Calculated properties

Task: estimate the DFT-r2SCAN result for K₄InI₃Br₂ [C2/m] (ε = +3% along [010], all other strain components zero) (remark: without LO-TO splitting).
Answer: highest-frequency Γ mode without LO–TO splitting 124 cm^-1

Q: What does DFT-r2SCAN give for V₂Ni [Fmmm] (+2% (010) biaxial strain, out-of-plane dimension fixed) (remark: without LO-TO splitting)?
A: The highest-frequency Γ mode without LO–TO splitting is 272 cm^-1.

Task: estimate the DFT-PBEsol result for CaAl₂Ge₂ [P-3m1] (remark: without LO-TO splitting).
Answer: highest-frequency Γ mode without LO–TO splitting 313 cm^-1

Q: What does rVV10 give for Hf₂TiSe₃Te₃ [P3m1] (1 GPa) (remark: without LO-TO splitting)?
A: The highest-frequency Γ mode without LO–TO splitting is 252 cm^-1.

Task: estimate the DFT (LDA) result for rock-salt TiC [Fm-3m] (remark: without LO-TO splitting).
Answer: highest-frequency Γ mode without LO–TO splitting 554 cm^-1

Q: What does DFT-HSE06 give for Sc2CdGa [Fm-3m] (remark: without LO-TO splitting)?
A: The highest-frequency Γ mode without LO–TO splitting is 214 cm^-1.

Q: What does PET-MAD-S 1.6 (machine-learned potential) give for Sr₂CdBi₂ [Cmc2₁] (remark: without LO-TO splitting)?
A: The highest-frequency Γ mode without LO–TO splitting is 150 cm^-1.

Q: What does DFT-HSE06 give for InAl₃Sb₂P₂ [P3m1] (ε = +1.5% along [1-100], all other strain components zero) (remark: without LO-TO splitting)?
A: The highest-frequency Γ mode without LO–TO splitting is 436 cm^-1.

Q: What does DFT-r2SCAN give for Ge3As4 [I-43d] (remark: without LO-TO splitting)?
A: The highest-frequency Γ mode without LO–TO splitting is 264 cm^-1.

Task: estimate the PET-OMAD-S (machine-learned potential) result for HfTa₂Nb₂ [C2/m] (lattice parameters set to TiTa₂Nb₂ values) (remark: without LO-TO splitting).
Answer: highest-frequency Γ mode without LO–TO splitting 177 cm^-1

Q: What does vdW-DF-cx give for half-Heusler TiIrSb [F-43m] (2 GPa) (remark: without LO-TO splitting)?
A: The highest-frequency Γ mode without LO–TO splitting is 235 cm^-1.

Q: What does PET-OMat-S (machine-learned potential) give for MgIr₂Sn₂ [P-3m1] (-0.75% (11-20) biaxial strain) (remark: without LO-TO splitting)?
A: The highest-frequency Γ mode without LO–TO splitting is 293 cm^-1.

Task: estimate the DFT-HSE06 result for HfTiIn [P4/nmm] (on the lattice of HfZrIn) (remark: without LO-TO splitting).
Answer: highest-frequency Γ mode without LO–TO splitting 174 cm^-1

Q: What does DFT-HSE06 give for Ca₂ZnO₂Br₂ [C2/m] (remark: without LO-TO splitting)?
A: The highest-frequency Γ mode without LO–TO splitting is 669 cm^-1.

Q: What does rVV10 give for GeVTe3 [R-3] (remark: without LO-TO splitting)?
A: The highest-frequency Γ mode without LO–TO splitting is 264 cm^-1.

Task: estimate the DFT-PBEsol result for Al₆SbAs₅ [Cm] (lattice parameters set to Ga₆SbAs₅ values) (remark: without LO-TO splitting).
Answer: highest-frequency Γ mode without LO–TO splitting 410 cm^-1

Task: estimate the MACE-MPA-0 (machine-learned potential) result for C49 HfSi₂ (remark: without LO-TO splitting).
Answer: highest-frequency Γ mode without LO–TO splitting 393 cm^-1

Task: estimate the DFT-HSE06 result for TaNi [P2₁/m] (remark: without LO-TO splitting).
Answer: highest-frequency Γ mode without LO–TO splitting 238 cm^-1

Q: What does DFT-r2SCAN give for Zn₃SSeTe [Cm] (remark: without LO-TO splitting)?
A: The highest-frequency Γ mode without LO–TO splitting is 300 cm^-1.

Q: What does DFT-r2SCAN give for CsO₃ [P2₁] (lattice parameters set to RbO₃ values) (remark: without LO-TO splitting)?
A: The highest-frequency Γ mode without LO–TO splitting is 1088 cm^-1.

Task: estimate the DFT-PBEsol result for CsNa₂Bi [Pmmn] (3 GPa) (remark: doubtful: the result may have an error that comes from the set-up or the analysis; without LO-TO splitting).
Answer: highest-frequency Γ mode without LO–TO splitting 175 cm^-1

Task: estimate the DFT-PBEsol result for K₂GeBr₄ [C2/m] (-1% (001) biaxial strain) (remark: without LO-TO splitting).
Answer: highest-frequency Γ mode without LO–TO splitting 159 cm^-1

Q: What does DFT-PBEsol give for ReAlPb [I4mm] (remark: without LO-TO splitting)?
A: The highest-frequency Γ mode without LO–TO splitting is 320 cm^-1.

Q: What does DFT-r2SCAN give for MgYScPt₂ [I-4m2] (remark: without LO-TO splitting)?
A: The highest-frequency Γ mode without LO–TO splitting is 345 cm^-1.

Task: estimate the DFT-HSE06 result for Sn₂Ge₃S₂Te₃ [Cm] (under uniaxial strain of +0.5% in the [100] direction) (remark: without LO-TO splitting).
Answer: highest-frequency Γ mode without LO–TO splitting 255 cm^-1

Q: What does Stillinger-Weber (force field) give for ordered Cd₀.₇₅Hg₀.₂₅Te [R3m] (remark: without LO-TO splitting)?
A: The highest-frequency Γ mode without LO–TO splitting is 202 cm^-1.

Task: estimate the DFT-PBEsol result for TaTiC2 [Pmmn] (remark: without LO-TO splitting).
Answer: highest-frequency Γ mode without LO–TO splitting 666 cm^-1

Experimentally, unstrained TaS2 (2H, P63/mmc) has a highest zone-centre phonon of 400 cm⁻¹ (Raman spectroscopy).
Task: estimate the r2SCAN+D3(BJ) result for 2H-TaS₂ (under uniaxial strain of +3% in the [1-100] direction) (remark: without LO-TO splitting).
Answer: highest-frequency Γ mode without LO–TO splitting 404 cm^-1

Q: What does DFT-r2SCAN give for Mo2RuNi [P4/mmm] (remark: without LO-TO splitting)?
A: The highest-frequency Γ mode without LO–TO splitting is 237 cm^-1.

Task: estimate the DFT-HSE06 result for AlB2-type HfB₂ (+2.25% (10-10) biaxial strain) (remark: without LO-TO splitting).
Answer: highest-frequency Γ mode without LO–TO splitting 835 cm^-1

Task: estimate the PET-OMAD-S (machine-learned potential) result for Ag₂CuPS₄ [I-4] (remark: without LO-TO splitting).
Answer: highest-frequency Γ mode without LO–TO splitting 468 cm^-1

Q: What does PET-MAD-S 1.6 (machine-learned potential) give for ScZnGa₂ [R-3m] (remark: without LO-TO splitting)?
A: The highest-frequency Γ mode without LO–TO splitting is 238 cm^-1.